DFT results

According to GGA-PBE, CrInO3 (Pna2_1) (alternating spin-up and spin-down (010) planes) has a ρ of 6.632 g/cm³ and an average nearest-neighbor distance of 2.030 Å. At the GGA-PBEsol level, CoRuB2 (P2_1/m) shows a ρ of 8.754 g/cm³, an average nearest-neighbor distance of 2.016 Å, an a of 4.014 Å, a unit-cell parameter b of 3.145 Å, a c-axis lattice parameter of 5.465 Å and a cell angle beta (conventional cell) of 92.78 °. As measured, In2ZnS4 ((III)a layered polytype, R3m) has a density of 4.42 g/cm³. According to r2SCAN meta-GGA, In2ZnS4 (Fmm2) has a ρ of 4.138 g/cm³ and an average nearest-neighbor distance of 2.380 Å. At the rev-vdW-DF2 level, Ta3WSe6Te2 (P3m1) shows a ρ of 8.776 g/cm³, an average nearest-neighbor distance of 2.625 Å, an a of 3.465 Å, a c-axis lattice parameter of 26.49 Å and an average nearest-neighbor distance at the 6-coordinate Ta site of 2.663 Å. At the r2SCAN meta-GGA level, Sb4PO4I (C2/m) shows a ρ of 6.235 g/cm³, an average nearest-neighbor distance of 2.272 Å, an a of 12.59 Å, a unit-cell parameter b of 3.765 Å, a c-axis lattice parameter of 8.236 Å and a cell angle beta (conventional cell) of 104.7 °. According to r2SCAN meta-GGA, MgGeAs2 (Pna2_1) has a ρ of 4.141 g/cm³, an average nearest-neighbor distance of 2.469 Å, an a of 7.017 Å, a unit-cell parameter b of 8.380 Å, a c-axis lattice parameter of 6.732 Å and an average nearest-neighbor distance at the 4-coordinate As site of 2.528 Å. According to GGA-PBE, Sc2LaBO6 (R32) has a ρ of 4.546 g/cm³, an average nearest-neighbor distance of 1.804 Å, an a of 5.284 Å, a c-axis lattice parameter of 15.21 Å and an average nearest-neighbor distance at the 3-coordinate Sc site of 2.015 Å. Experiment gives Pb2Au (I4/mcm) a = 7.39, c = 5.61 Å (anyuiite). At the GGA-PBEsol level, anyuiite (Pb2Au) shows a ρ of 13.32 g/cm³, an average nearest-neighbor distance of 3.008 Å, an a of 7.354 Å and an average nearest-neighbor distance at the 10-coordinate Au site of 3.046 Å. At the PBE+D3(BJ) level, WVMo2S8 (P-6m2) shows a ρ of 5.525 g/cm³, an average nearest-neighbor distance of 2.386 Å, an a of 3.148 Å, a c-axis lattice parameter of 23.92 Å and an average nearest-neighbor distance at the 6-coordinate W site of 2.406 Å. When TaSi2 (P6222) is measured, the density is 9.07 g/cm³ (C40) and a = 4.77, c = 6.55 Å. At the GGA-PBEsol level, C40 TaSi2 shows a ρ of 9.185 g/cm³, an average nearest-neighbor distance of 2.568 Å, an a of 4.757 Å, a c-axis lattice parameter of 6.562 Å and a shortest distance between tantalum and a neighbouring atom of 2.599 Å. According to GGA-PBE, AlGa5As6 (Cm) has a ρ of 4.812 g/cm³, an average nearest-neighbor distance of 2.484 Å, an a of 15.08 Å, a unit-cell parameter b of 4.056 Å, a c-axis lattice parameter of 9.681 Å and a cell angle beta (conventional cell) of 105.9 °. At the GGA-PBEsol level, Mn2BaP2 (I4/mmm) shows a ρ of 5.785 g/cm³, an average nearest-neighbor distance of 2.452 Å, an a of 3.753 Å, a c-axis lattice parameter of 12.60 Å and an average nearest-neighbor distance at the 4-coordinate P site of 2.246 Å. At the GGA-PBEsol level, MnFeCo3Pd3 (P4mm) shows a ρ of 10.08 g/cm³, an average nearest-neighbor distance of 2.506 Å, an a of 3.731 Å, a c-axis lattice parameter of 7.180 Å and an average nearest-neighbor distance at the 12-coordinate Pd site of 2.662 Å. At the GGA-PBE level, TiCaLiH6 (F-43m) shows a ρ of 1.612 g/cm³, an average nearest-neighbor distance of 1.935 Å, an a of 7.464 Å and an average nearest-neighbor distance at the 12-coordinate Ca site of 2.639 Å. At the GGA-PBEsol level, ScInBN3 (P3m1) shows a ρ of 6.061 g/cm³, an average nearest-neighbor distance of 2.088 Å, an a of 3.026 Å, a c-axis lattice parameter of 7.344 Å and an average nearest-neighbor distance at the 6-coordinate B site of 1.979 Å. At the rev-vdW-DF2 level, Mo3TaTe8 (P-6m2) shows a ρ of 8.010 g/cm³, an average nearest-neighbor distance of 2.750 Å, an a of 3.569 Å, a c-axis lattice parameter of 27.99 Å and an average nearest-neighbor distance at the 6-coordinate Ta site of 2.787 Å. According to GGA-PBEsol, spinel Rh2MgO4 (uniaxial strain ε = -2% along [001]) has a ρ of 6.335 g/cm³, an average nearest-neighbor distance of 2.013 Å, a shortest O–neighbor distance in the first coordination shell of 2.003 Å, a longest O bond length in the first coordination shell of 2.043 Å and a mean strain normal to the load axis of 0.806 %. At the GGA-PBEsol level, Ga3Cd3K2 (R3m) shows a ρ of 5.516 g/cm³, an a of 5.101 Å and an average nearest-neighbor distance at the 14-coordinate Cd site of 3.337 Å. According to rev-vdW-DF2, ScGe2SbSe5 (P3m1) has a ρ of 5.406 g/cm³, an average nearest-neighbor distance of 2.744 Å, an a of 3.961 Å, a c-axis lattice parameter of 15.98 Å and a d_avg (Se site to first-shell neighbours) of 2.826 Å. As measured, PbSnO3 (phase not stated) has a density of 8.1 g/cm³. At the GGA-PBE level, PbSnO3 (R3m) shows a ρ of 8.614 g/cm³, an average nearest-neighbor distance of 2.137 Å, an a of 5.865 Å, a c-axis lattice parameter of 7.258 Å and an average nearest-neighbor distance at the 3-coordinate Sn site of 2.053 Å. At the GGA-PBE level, SnAl2Sc2 (P4/mbm) shows a ρ of 4.173 g/cm³, an average nearest-neighbor distance of 2.735 Å, an a of 7.059 Å, a c-axis lattice parameter of 4.194 Å and an average nearest-neighbor distance at the 9-coordinate Al site of 2.871 Å. At the r2SCAN meta-GGA level, Sr2SnTiO6 (Fm-3m) shows a ρ of 5.718 g/cm³, an average nearest-neighbor distance of 2.134 Å, an a of 7.982 Å and a shortest distance between tin and a neighbouring atom of 2.039 Å. At the rev-vdW-DF2 level, SbB2P3 (Cmcm) shows a ρ of 3.603 g/cm³, an average nearest-neighbor distance of 1.964 Å, an a of 3.159 Å, a unit-cell parameter b of 23.33 Å, a c-axis lattice parameter of 5.910 Å and an average nearest-neighbor distance at the 3-coordinate Sb site of 2.824 Å. Measurements on unstrained CoSi2 (fluorite, Fm-3m) find a density of 4.94 g/cm³ (pycnometry). According to GGA-PBEsol, fluorite-type CoSi2 (biaxially strained by +2% in the (001) plane) has a ρ of 5.011 g/cm³, an average nearest-neighbor distance of 2.315 Å, a shortest Si–neighbor distance in the first coordination shell of 2.315 Å, a longest Si bond length in the first coordination shell of 2.315 Å and an ε_⊥ (normal to the (001) plane) of -2.205 %. According to GGA-PBE, In4NP3 (R3m) has a ρ of 4.946 g/cm³, an average nearest-neighbor distance of 2.430 Å, an a of 4.062 Å, a c-axis lattice parameter of 39.91 Å and a d_avg (In site to first-shell neighbours) of 2.485 Å. At the GGA-PBE level, WTiAg2S6 (R3) shows a ρ of 5.347 g/cm³, an average nearest-neighbor distance of 2.327 Å, an a of 6.362 Å, a c-axis lattice parameter of 17.00 Å and an average nearest-neighbor distance at the 6-coordinate Ti site of 2.509 Å. According to GGA-PBE, Al8Cu3Co (C2) has a ρ of 4.415 g/cm³, an average nearest-neighbor distance of 2.469 Å, an a of 7.623 Å, a unit-cell parameter b of 6.016 Å, a c-axis lattice parameter of 7.841 Å and a cell angle beta (conventional cell) of 103.1 °. When InAgS2 (chalcopyrite, I-42d) is measured, the density is 5 g/cm³ (low-temperature form). According to GGA-PBEsol, InAgS2 (P3m1) has a ρ of 4.937 g/cm³, an average nearest-neighbor distance of 2.454 Å, an a of 4.089 Å, a c-axis lattice parameter of 6.662 Å and an average nearest-neighbor distance at the 4-coordinate S site of 2.507 Å. At the GGA-PBE level, CoWGe (P-62m) shows a ρ of 12.81 g/cm³, an average nearest-neighbor distance of 2.429 Å, an a of 6.050 Å, a c-axis lattice parameter of 3.868 Å and an average nearest-neighbor distance at the 12-coordinate Co site of 2.671 Å. According to GGA-PBEsol, VTa5C3N3 (Imm2) has a ρ of 12.59 g/cm³, an average nearest-neighbor distance of 2.053 Å, an a of 5.817 Å, a unit-cell parameter b of 9.002 Å, a c-axis lattice parameter of 5.206 Å and an average nearest-neighbor distance at the 3-coordinate V site of 1.972 Å. According to GGA-PBE, InGaAsN (R3m) has a ρ of 5.728 g/cm³, an average nearest-neighbor distance of 2.275 Å, an a of 3.727 Å, a c-axis lattice parameter of 19.77 Å and an average nearest-neighbor distance at the 4-coordinate N site of 2.199 Å. According to GGA-PBE, SnZn4Se5 (R-3m) has a ρ of 6.179 g/cm³, an average nearest-neighbor distance of 2.712 Å, an a of 3.886 Å, a c-axis lattice parameter of 47.78 Å and an average nearest-neighbor distance at the 6-coordinate Zn site of 2.712 Å.